Formula & Space group & Case & Method & Remark & Result & experiment \\
\hline
ZnAl3Rh4 & Im-3m & - & DFT (PBEsol) & - & longitudinal wave velocity of the polycrystalline aggregate 6.402 km s⁻¹; isotropic aggregate VS 3.575 km s⁻¹; Debye temperature ΘD from the average sound velocity 502.5 K & - \\
TiVHf2N4 & I4/mmm & - & DFT (PBEsol) & not the ground state & incompressibility 266 GPa & - \\
beta-brass (CuZn) & Pm-3m & -1% biaxial strain in the (111) plane & SevenNet-0 (machine-learned potential) & - & V/N 12.9 A^3/atom & unstrained CuZn (Pm-3m): volume = 12.77 Å³/atom (diffraction) \\
W2TaMo & P4mm & - & DFT (PBE) & - & electronic DOS in a window of about ±0.2 eV centered on the Fermi energy 0.421 states/eV per atom; ⟨vF⟩ 7.508 10⁵ m/s & - \\
LaRbS2 & R-3m & - & HSE06 hybrid DFT & - & theoretical min. direct gap 3.759 eV & - \\
GaBAs2 & P-4m2 & -1.2% isotropic strain within the (001) plane & DFT (PBEsol) & - & isotropic shear modulus μ (Hill approximation) 68.20 GPa; polycrystalline Young's modulus (Hill) 167.8 GPa; elastic tensor component C11 208.3 GPa; elastic tensor component C12 31.83 GPa; elastic tensor component C13 64.98 GPa & - \\
B1 ZrC & - & shear strain of +3.38% between the [110] and [001] directions & r2SCAN meta-GGA & - & electronic DOS in a window of about ±0.2 eV centered on the Fermi energy 0.134 states/eV per atom; orientationally averaged unscreened plasma frequency 3.310 eV; ρ0λ averaged over transport directions 31.11 10⁻¹⁶ Ω m²; elastic strain energy 7.828 meV atom⁻¹; shearing stress (τ) 5.645 GPa & - \\
zinc-blende AlP & - & - & DFT (PBEsol) & - & theoretical bandgap energy 1.45 eV & band gap = 2.43 eV (zincblende, 300 K, indirect) \\
PbSnTe2 & P4/mmm & - & DFT (PBE) & - & isotropic shear modulus μ (Hill approximation) 25.72 GPa; polycrystalline Young's modulus (Hill) 63.74 GPa; highest Γ-point phonon frequency of the simulation cell 81.31 cm-1; mixing energy relative to PbTe and SnTe in the Fm-3m structure 5.973 meV atom⁻¹; polycrystalline Poisson's ratio ν (Hill average) 0.239; longitudinal wave velocity of the polycrystalline aggregate 3.256 km s⁻¹ & - \\
Cu2AgRh & P4/mmm & - & DFT (PBEsol) & - & electronic DOS in a window of about ±0.2 eV centered on the Fermi energy 0.607 states/eV per atom; ⟨vF⟩ 4.546 10⁵ m/s; isotropic shear modulus μ (Hill approximation) 43.03 GPa; polycrystalline Young's modulus (Hill) 119.6 GPa; elastic tensor component C11 306.5 GPa; elastic tensor component C12 60.58 GPa & - \\
ordered Al0.75In0.25 & I4/mmm & - & r2SCAN meta-GGA & - & theoretical bandgap energy 0.00 eV & - \\
ordered Mg0.75Cd0.25 & P6_3/mmc & - & DFT (PBEsol) & - & isotropic shear modulus μ (Hill approximation) 25.24 GPa; polycrystalline Young's modulus (Hill) 63.64 GPa; elastic tensor component C11 79.61 GPa; elastic tensor component C12 26.82 GPa; elastic tensor component C13 27.94 GPa; elastic tensor component C33 74.66 GPa & - \\
ordered In0.5Al0.5P & P3m1 & +1.6% isotropic strain within the (0001) plane & MACE-MPA-0 (machine-learned potential) & - & elastic strain energy 6.308 meV atom⁻¹; average in-plane stress (σxx + σyy)/2 (tensile > 0) 2.624 GPa & - \\
c-BAs & - & +1% isotropic strain within the (001) plane & LDA (VWN) & - & average electron effective mass 0.30 m0 & - \\
CdLuGe & P6_3mc & - & DFT (PBEsol) & - & lowest optical phonon frequency at Γ (imaginary shown as negative) 29.41 cm-1 & - \\
α-B & - & -0.8% isotropic strain within the (10-10) plane & r2SCAN meta-GGA & doubtful & average electron effective mass 0.70 m0 & unstrained B (β-rhombohedral, R-3m): electron mass = 4.5 m_e \\